DFT results

| compound | space group | case | functional | remark | result | measured |
|---|---|---|---|---|---|---|
| Y5RhAu4 | P4/mmm | (101) surface, 10.3 Å film | r²SCAN+SOC | doubtful: it includes the strain energy of another functional's geometry | surface energy 1.36 J/m² | - |
| LaY3Te4O4 | C2, no. 5 | - | DFT-PBEsol | - | volume 20.9 Å³ per atom | - |
| orthorhombic indium monosulfide | - | substitutional rhenium on the indium site (Re(In)), 1 in 16 | DFT-PBEsol | - | lattice constant a 3.925 Å; lattice constant b 11.29 Å; lattice constant c 3.923 Å; mean distance from the doped site to its 4 nearest neighbours 2.372 Å; change in volume per atom -5.715 % | - |
| Ga4PAs2Sb | I-4, no. 82 | - | DFT-PBEsol | - | mean electron effective mass 0.03 electron masses | - |
| AlB2N3 | P63mc | Zn substituting for Al, 25% Zn | DFT (LDA) | - | calculated widest gap near the Fermi level 2.351 eV; calculated gap between filled and empty levels 0.000 eV | - |
| Ru2Ir3Zn(1 1 0) slab | P4/mmm, no. 123 | 11.5 Å film | DFT-PBEsol | - | calculated band gap 0.00 eV | - |
| AgCu(0 0 1) slab | Cmmm, no. 65 | 9.6 Å film | DFT-r2SCAN | - | surface energy 1.33 J/m² | - |
| Zr5TiZn4 | P4/mmm, no. 123 | neutral vacancy on the zinc sublattice (V(Zn)) (site 1 of 2), 40-atom cell, from the pure elements | PET-OMAD-S (machine-learned potential) | doubtful: it relaxed to a cell whose proportions differ from the given one's by over 8% | formation energy 1.81 eV | - |
| In6Ga2Bi(0 1 0) slab | C2/m, no. 12 | 9.4 Å film | OFR2 | doubtful: it includes the strain energy of another functional's geometry | surface energy 0.41 J/m² | - |
| perovskite LaNiO3 | R-3c, no. 167 | substitutional bismuth on the nickel site (Bi(Ni)), 1 in 8 | DFT-r2SCAN | - | lattice constant a 5.525 Å; lattice constant c 13.29 Å; mean distance from the doped site to its 6 nearest neighbours 2.133 Å; change in volume per atom 5.273 % | - |
| TiPdNiAu | I-4m2 | (100) surface, 9.6 Å film | optB86b-vdW | - | density of states within about 0.2 eV of the Fermi level 0.814 states/eV per atom | - |
| ZrNb2N | P4/nmm | (100) surface, 4.9 Å film | DFT-PBEsol | - | surface energy 2.50 J/m² | - |
| Zr2TiPt9 | P-3m1, no. 164 | - | EAM (force field) | - | transverse speed of sound in a polycrystal 0.933 km/s; elastic Debye temperature 123.9 K | - |
| manganese aluminum (MnAl) | Pm-3m, no. 221 | (1 1 0) surface plane, 6.2 Å film | DFT-PBEsol | - | work function 4.76 eV | - |
| potassium hydrosulfide (KHS) | Cmcm, no. 63 | substitutional arsenic on the sulfur site (As(S)), 1 in 8 | DFT-r2SCAN | - | substitution energy 2.69 eV | - |
| Ta5Ni8(10-11) slab | R-3m, no. 166 | 12.2 Å film | DFT-r2SCAN | - | calculated band gap 0.00 eV | - |
| MgScZr | P4/nmm, no. 129 | - | DFT-PBEsol | - | elastic constant C33 83.91 GPa; elastic constant C44 49.69 GPa; Poisson's ratio (Hill average) 0.270; longitudinal speed of sound in a polycrystal 5.102 km/s; transverse speed of sound in a polycrystal 2.862 km/s; elastic Debye temperature 335.6 K | - |
| Pd3Ni7(1 1 0) slab | C2/m, no. 12 | 10.4 Å film | DFT-r2SCAN | - | density of states within about 0.2 eV of the Fermi level 0.937 states/eV per atom; spin polarisation near the Fermi level -69.86 %; largest spin moment on one atom 0.982 μB | - |
| Hf3Al2(1 0 0) slab | P4_2/mnm, no. 136 | 3.7 Å film | r²SCAN+SOC | - | density of states within about 0.2 eV of the Fermi level 1.154 states/eV per atom | - |
| Ir2CoZn | R3m | (11-20) surface, 5.4 Å film | DFT-HSE06 | - | calculated band gap 0.00 eV | - |
| Zr8Al2C3N3 | P-3m1, no. 164 | substitutional phosphorus on the carbon site (P(C)) (site 1 of 2), 1 in 9 | DFT-HSE06 | - | density of states within about 0.4 eV of the Fermi level 0.252 states/eV per atom | - |
| La2Rh4GaSn3 | C222, no. 21 | - | BEEF-vdW | - | density of states within about 0.4 eV of the Fermi level 0.733 states/eV per atom | - |
| HfZrMo4O16 | Pm, no. 6 | - | DFT-HSE06 | doubtful: it includes the strain energy of another functional's geometry | energy of mixing from ZrMo2O8 and HfMo2O8 in the Pmn21 structure 0.158 meV/atom | - |
| Ta2AuAl | P4mm | (110) surface, 6.0 Å film | DFT-HSE06 | doubtful: it includes the strain energy of another functional's geometry | surface energy 2.07 J/m² | - |
| L12 VPd3 | - | - | r²SCAN+rVV10 | - | volume 14.4 Å³ per atom | VPd3 (I4/mmm): volume 14.34 Å³/atom (diffraction) |
| Cu6ZnO8 | I4/mmm, no. 139 | - | SCAN+rVV10 | - | density of states within about 0.4 eV of the Fermi level 0.450 states/eV per atom | - |
| ZrNiGe(0 0 1) slab | P4/nmm, no. 129 | 12.8 Å film | r²SCAN+rVV10 | - | density of states within about 0.2 eV of the Fermi level 0.406 states/eV per atom | - |
| Hg2ZnTe3(0 1 0) slab | Cc, no. 9 | 6.8 Å film | DFT-HSE06 | - | electron affinity 3.74 eV | - |
| KLiCu2Cl4 | I222 | neutral Li-on-Cu antisite, 32-atom cell, from the pure elements | DFT (LDA) | doubtful: it includes the strain energy of another functional's geometry | formation energy -2.40 eV | - |
| Sc2ZnO4 spinel | - | substitutional gallium on the zinc site (Ga(Zn)), 1 in 4 | r²SCAN+D3(BJ)-ATM | - | substitution energy 1.14 eV | - |
| YSc2Ir3 | P4/mmm, no. 123 | - | PET-OMat-S (machine-learned potential) | without LO-TO splitting | highest zone-center phonon frequency 323 cm⁻¹ | - |
| ReSTe | I-4m2, no. 119 | substitutional ruthenium on the rhenium site (Ru(Re)), 1 in 8 | mTASK | - | calculated gap between filled and empty levels 0.088 eV | - |